First-principles data

We ran hybrid DFT (HSE06) on Pb substituting for Ga in LaGa in C2/c (1 in 14) and found that its mean density of states in a window of roughly ±0.4 eV centred on EF is 0.702 states/eV per atom.
We ran DFT (r2SCAN) on a neutral H interstitial in α-cristobalite GeO2 in #92 (cell size N_atoms = 24) and found that its calculated largest spacing between adjacent energy levels near the Fermi level is 3.644 eV and its calculated energy of the lowest unoccupied state relative to the highest occupied state is 0.000 eV. As measured, undoped GeO2 (rutile, P42/mnm) has a band gap of 4.68 eV (10 K, optical absorption).
We ran DFT (LDA) on Cd3Zn3Ru in #12 and found that its mean density of states in a window of roughly ±0.4 eV centred on EF is 0.382 states/eV per atom.
When the (001) surface of CsI2Br in Pnma (14.5 Å film) is calculated with hybrid DFT (HSE06), the calculated smallest direct gap is 3.101 eV.
We ran DFT (PBEsol) on a neutral W-on-Ta antisite in Ta3W5 in Im-3m (32-atom cell, W-rich) and found that its defect formation energy is -0.2 eV.
When Nb9TaZr in #8 is calculated with DFT (r2SCAN), the average distance from Ta to its 8 nearest neighbors is 2.902 angstrom and the average distance from Zr to its 8 nearest neighbors is 2.931 angstrom.
We ran DFT (PBEsol) on a neutral Ag vacancy (next to 11 Ag and 1 Sc) in ScAg8 in I4/mmm (27-atom cell, Ag-rich) and found that its defect formation energy is 0.9 eV.
We ran hybrid DFT (HSE06) on the (11-20) surface of BeCd3S2Te2 in R3m (8.4 Å film) and found that its E_vac − E_CBM is 3.7 eV.
When BaSiO3 in R-3m is calculated with DD-PBE0, the calculated band gap Eg is 6.1 eV.
When Ca3STe2 in #194 is calculated with hybrid DFT (HSE06), the a-axis length is 4.294 angstrom, the unit-cell edge length c is 22.07 angstrom, the ρ is 3.840 g/cm3, the mean distance to the closest neighbouring atom is 3.066 angstrom and the minimum distance between any two atoms is 3.001 angstrom.
We ran DFT (PBEsol) on Si at the N position in Rb2TeN2 in #15 (1 out of 12) and found that its a-axis length is 10.44 angstrom, its unit cell dimension b is 6.099 angstrom, its unit-cell edge length c is 10.46 angstrom, its average distance from the impurity site to its closest neighbour is 1.615 angstrom and its relative change in volume per atom is 3.509 %.
When the (11-20) surface of CoIr3 in #187 (6.7-Å-thick slab) is calculated with DFT (r2SCAN) (remark: doubtful), the E_vac − EF is 4.7 eV.
We ran DFT (PBEsol) on the (100) surface of CuGdOSe in #129 (7.8-Å-thick slab) and found that its surface energy is 0.9 J/m^2.
We ran DFT (PBEsol) on Bi2Zn2Ca in #164 and found that its mean density of states in a window of roughly ±0.2 eV centred on EF is 0.075 states/eV per atom.
We ran PBEsol+D3(BJ) on a neutral native S interstitial in Sn5S6Se4 in #164 (45-atom supercell, elemental reference states) (remark: doubtful: it includes the strain energy of another functional's geometry) and found that its defect formation energy is 0.5 eV.
We ran DFT (r2SCAN) on a neutral Rh-site vacancy (11-fold site) in Rh6SrGeAs3 in #187 (cell size N_atoms = 33) and found that its mean density of states in a window of roughly ±0.4 eV centred on EF is 0.448 states/eV per atom.
When a neutral P-site vacancy (3-fold site) in Ni12Sc2P7 in #174 (42-atom supercell, elemental reference states) is calculated with DFT (r2SCAN), the defect formation energy is 1.8 eV.
We ran DFT (r2SCAN) on the (010) surface of Sn2Au2CuAg in #67 (6.6-Å-thick slab) and found that its surface energy is 0.7 J/m^2.
We ran DFT (PBEsol) on the (10-10) surface of In3Ag2RhLa3 in #189 (6.5-Å-thick slab) and found that its E_vac − EF is 2.7 eV.
When the (001) surface of MoPd2 in Cmcm (11.1 Å film) is calculated with hybrid DFT (HSE06) (remark: doubtful: it includes the strain energy of another functional's geometry), the surface energy is 1.8 J/m^2.
When CaGaBSnO6 in #146 is calculated with hybrid DFT (HSE06) (remark: doubtful), the hole effective mass (harmonic mean over directions) is 1.332 m0.
When the (010) surface of HgAg2GeSe3Te in #8 (12.6-Å-thick slab) is calculated with DFT (LDA), the E_vac − E_CBM is 5.2 eV.
When InHgCsCl6 in #149 is calculated with PET-OMat-S (machine-learned potential) (remark: without LO-TO splitting), the top zone-centre optical mode is 246 1/cm.
When Sc at the Ti position in Ni2TiSi6 in #164 (1 out of 4) is calculated with DFT (LDA) (remark: doubtful: it includes the strain energy of another functional's geometry), the substitutional energy is -0.3 eV.
When the (110) surface of zinc-blende CuI (6.3-Å-thick slab) is calculated with DFT (r2SCAN), the IP is 5.0 eV. When CuI (F-43m) is measured, the ionisation energy is 6 eV (photoemission threshold).
When a neutral native O interstitial in HfSrP2O8 in #12 (cell size N_atoms = 36) is calculated with hybrid DFT (HSE06), the largest displacement magnitude among host-lattice atoms is 0.361 angstrom.
When a neutral native Sr interstitial in NbAlSrO5 in #15 (32-atom supercell, elemental reference states) is calculated with rVV10 (remark: doubtful: it includes the strain energy of another functional's geometry), the defect formation energy is 1.4 eV.
When Al2CuNi3Hf2 in #156 is calculated with HSE12s, the mean density of states in a window of roughly ±0.2 eV centred on EF is 0.324 states/eV per atom.
When Pt10CdSbSi2 in I4/mmm is calculated with rMS-RPBEl, the V/N is 16 Å³ per atom.
When the (010) surface of BaN3Cl in #11 (6.7-Å-thick slab) is calculated with PET-MAD-S 1.6 (machine-learned potential), the surface energy is 0.4 J/m^2.
We ran DFT (r2SCAN) on Al4Ir3 in #166 and found that its V/N is 15 Å³ per atom.
When pyrite-type PbO2 is calculated with SevenNet-0 (machine-learned potential), the V/N is 14 Å³ per atom. Experimentally, PbO2 (P42/mnm) has a volume of 13.88 Å³/atom (diffraction).